Simulation summary

r2SCAN meta-GGA gives LaY2LuO6 (Pm) a theoretical maximum gap around the Fermi energy of 4.498 eV and a theoretical energy gap between occupied and unoccupied states of 4.498 eV. DFT (PBEsol) predicts that ordered Ga1.5Al0.5O3 (Cm) has a theoretical maximum gap around the Fermi energy of 2.305 eV and a theoretical energy gap between occupied and unoccupied states of 2.305 eV. Measurements on Ga1.5Al0.5O3 (alloy, monoclinic beta, C2/m) find a band gap of 5.15 eV (film, XPS energy loss onset). r2SCAN meta-GGA gives the neutral V_{Cs} defect in hexagonal perovskite cesium magnesium chloride (30-atom supercell) (remark: doubtful: the moment doesn't fit the electron count, so bands are partly filled on this k-mesh) a theoretical maximum gap around the Fermi energy of 6.158 eV and a theoretical energy gap between occupied and unoccupied states of 0.000 eV. As measured, undoped CsMgCl3 (P63/mmc) has a band gap of 8.5 eV. HSE06@PBE predicts that the Li_{Ag} defect in rock-salt silver chloride (Fm-3m) (1 of 16 replaced) has a theoretical maximum gap around the Fermi energy of 2.396 eV and a theoretical energy gap between occupied and unoccupied states of 2.396 eV. As measured, undoped AgCl (Fm-3m) has a band gap of 3.25 eV. HSE06@PBE gives InGaO3 (R3c) a theoretical maximum gap around the Fermi energy of 3.557 eV and a theoretical energy gap between occupied and unoccupied states of 3.557 eV. As measured, InGaO3 (β-Ga2O3 type, C2/m) has a band gap of 3.3 eV (approximate). optB88-vdW predicts that Te substituting for Br in rock-salt AgBr (Fm-3m) (1 in 16) has a theoretical maximum gap around the Fermi energy of 0.809 eV and a theoretical energy gap between occupied and unoccupied states of 0.000 eV. Experiment gives undoped AgBr (Fm-3m) a band gap of 2.5 eV (powder, UV-vis diffuse reflectance). r2SCAN meta-GGA gives a neutral S vacancy in Zn2SSe (R3m) (28-atom cell) a theoretical maximum gap around the Fermi energy of 2.096 eV and a theoretical energy gap between occupied and unoccupied states of 2.096 eV. DFT (PBE) gives the neutral V_{N} defect (site 1 of 2) in phenacite-type germanium nitride (42-atom supercell) a theoretical maximum gap around the Fermi energy of 1.298 eV and a theoretical energy gap between occupied and unoccupied states of 0.000 eV. AM05 predicts that the neutral Si_{Ge} defect in GeSi2N4 (P2_1/m) (28-atom supercell) has a theoretical maximum gap around the Fermi energy of 3.613 eV and a theoretical energy gap between occupied and unoccupied states of 3.613 eV. r2SCAN meta-GGA gives the Zn_{Al} defect in aluminum antimonide (P3m1) (1 of 18 replaced) a theoretical maximum gap around the Fermi energy of 1.315 eV and a theoretical energy gap between occupied and unoccupied states of 0.000 eV. As measured, undoped AlSb (phase not stated) has a band gap of 1.6 eV (indirect, conduction minimum near X). HSE06@PBE predicts that a neutral Zn interstitial in ZnSiN2 (P3m1) (36-atom cell) has a theoretical maximum gap around the Fermi energy of 1.686 eV and a theoretical energy gap between occupied and unoccupied states of 1.686 eV. WC gives the neutral N_{S} defect in CdZnC4N4S4 (I-4) (28-atom supercell) a theoretical maximum gap around the Fermi energy of 2.985 eV and a theoretical energy gap between occupied and unoccupied states of 0.346 eV.